Computed values

According to PET-OMat-S (machine-learned potential), cubic Mo$_6$RuNi in #200 (-3% strain applied along the [001] axis) has an average volume per atom of 14.8 A^3/atom. At the DFT-r2SCAN level, tetragonal TaAs (tantalum monoarsenide) in #109 shows an average volume per atom of 17.4 A^3/atom. According to PET-MAD-S 1.6 (machine-learned potential), trigonal K$_2$AgI$_3$ in #164 has an average volume per atom of 38.0 A^3/atom. Experiment gives K2AgI3 (Pnma) a volume of 38.52 Å³/atom (diffraction). According to DFT-PBEsol, β-elemental tin in #141 has an average volume per atom of 26.8 A^3/atom. In experiments on it, the volume is 27.06 Å³/atom (298 K, diffraction). At the DFT-r2SCAN level, delafossite CuInO2 in R-3m (+1% biaxial strain in the (10-10) plane) shows an average volume per atom of 13.9 A^3/atom. In the lab, unstrained CuInO2 (R-3m) shows a volume of 13.60 Å³/atom (diffraction). At the DFT-PBEsol level, tetragonal ScMn$_2$AlAs in #107 (alternating spin-up and spin-down (110) planes) shows an average volume per atom of 15.3 A^3/atom. According to DFT-PBE, hexagonal CuZn$_2$O$_3$ in #186 has an average volume per atom of 12.2 A^3/atom. According to Tersoff (force field), monoclinic GeSi$_5$ in #12 (-0.5% strain applied along the [001] axis) has an average volume per atom of 20.4 A^3/atom. At the DFT-PBE level, trigonal CoCuAl in #156 shows an average volume per atom of 12.5 A^3/atom. At the SevenNet-0 (machine-learned potential) level, monoclinic ordered Ge$_{0.25}$Si$_{0.75}$O$_2$ in #12 ((001) plane strained biaxially by -0.8%) shows an average volume per atom of 8.4 A^3/atom. At the DFT (LDA) level, Mo3Ag in P2/m (-1.5% uniaxial strain along [100]) shows an average volume per atom of 15.2 A^3/atom. At the DFT-PBEsol level, rhombohedral Mg$_3$InGaO$_6$ in #160 (-3% strain applied along the [0001] axis) shows an average volume per atom of 11.7 A^3/atom. According to SevenNet-l3i5 (machine-learned potential), Ta2CrN3 in P-6m2 (at 4 GPa) has an average volume per atom of 10.1 A^3/atom. According to MACE-MPA-0 (machine-learned potential), tetragonal perovskite lead titanium oxide (remark: doubtful: it relaxed to a cell whose proportions differ from the given one's by over 8%) has an average volume per atom of 14.4 A^3/atom. Measurements on it find a volume of 12.63 Å³/atom (diffraction). According to PET-OMat-S (machine-learned potential), L10 NiMn in P4/mmm has an average volume per atom of 12.4 A^3/atom. In experiments on it, the volume is 11.89 Å³/atom (diffraction). According to revTPSS, rock salt carborundum has an average volume per atom of 8.2 A^3/atom. In the lab, SiC (R3m) shows a volume of 10.35 Å³/atom (diffraction). According to DFT-PBEsol, tetragonal ordered KAgSe$_{0.5}$Te$_{0.5}$ in #99 has an average volume per atom of 27.2 A^3/atom. According to GFN1-xTB (tight binding), omega-phase titanium (at 3 gigapascals) has an average volume per atom of 17.9 A^3/atom. When Ti (P63/mmc) at ambient pressure is measured, the volume is 17.66 Å³/atom (diffraction). According to PET-OMat-S (machine-learned potential), NaCl-type erbium monoantimonide has an average volume per atom of 29.2 A^3/atom. In the lab, it shows a volume of 28.46 Å³/atom (diffraction). According to PBE+D4, rhombohedral Hg$_2$BiCl in #160 has an average volume per atom of 35.4 A^3/atom. At the DFT-PBEsol level, monoclinic WMo$_2$N$_3$ in #12 (-2.4% strain applied along the [001] axis) shows an average volume per atom of 9.7 A^3/atom. At the PBE+D3(BJ) level, hexagonal MoReS$_2$Se$_2$ in #187 (-1% strain applied along the [1$\bar{1}$00] axis) shows an average volume per atom of 17.9 A^3/atom. At the PET-OMAD-S+D3(BJ) (machine-learned potential) level, rhombohedral LaGaSc$_2$O$_6$ in #146 ((10$\bar{1}$0) plane strained biaxially by -1.2%) shows an average volume per atom of 11.7 A^3/atom. According to PET-MAD-S 1.6 (machine-learned potential), orthorhombic CdZnSnO$_4$ in #74 ((010) plane strained biaxially by -0.8%) has an average volume per atom of 12.6 A^3/atom.